Calculated properties

| compound | symmetry | system | theory | remark | result | measured |
|---|---|---|---|---|---|---|
| monoclinic LiCoF₄ | P2₁/c | - | DFT-PBEsol | not the ground state | maximum spin magnetic moment on a single atom 3.102 μB | ordered moment 3.62 μB (for Co, 2 K, neutron powder diffraction) |
| Mn2SiWO7 | Cm | - | RPBE | - | maximum spin magnetic moment on a single atom 4.324 μB | - |
| monoclinic RbKMn₂F₈ | C2/m | - | PBE+U | - | maximum spin magnetic moment on a single atom 3.850 μB | - |
| hexagonal BaSr₃V₂O₉ | P6₃/mmc | - | PBE+U | - | maximum spin magnetic moment on a single atom 0.000 μB | - |
| monoclinic silver chromite (AgCrO₂) | C2/m | - | LAK | - | maximum spin magnetic moment on a single atom 2.815 μB | - |
| tetragonal Ba₂TiRuO₆ | P4/mmm | at 2 GPa | DFT-PBE | doubtful | maximum spin magnetic moment on a single atom 0.458 μB | - |
| cubic Sc₂MnS₄ | Fd3̄m | +0.8% [001] uniaxial strain | PW91 | - | maximum spin magnetic moment on a single atom 4.492 μB | unstrained Sc2MnS4 (cubic spinel, Fd-3m): ordered moment 5.27 μB (single crystal, for Mn, 1.38 K, single-crystal neutron diffraction refinement) |
| rhombohedral MnCdTe₂ | R3m | at 0.5 GPa | DFT-PBEsol | not the ground state | maximum spin magnetic moment on a single atom 4.251 μB | - |
| CaMn3Ge4O12 | Im-3 | - | PBE+U | - | maximum spin magnetic moment on a single atom 4.630 μB | - |
| hexagonal BaSrMn₂O₆ | P6̄m2 | AFM stacking of FM (0001) layers | DFT-PBE | - | maximum spin magnetic moment on a single atom 2.245 μB; total energy relative to the ferromagnetically initialized calculation -257.6 meV per Mn atom | - |
| GeCrTe₃ | - | atomically thin sheet | DFT-HSE06 | - | maximum spin magnetic moment on a single atom 3.442 μB | - |
| monoclinic Hf₂TiNbO₈ | Cm | - | PW91 | - | maximum spin magnetic moment on a single atom 0.446 μB | - |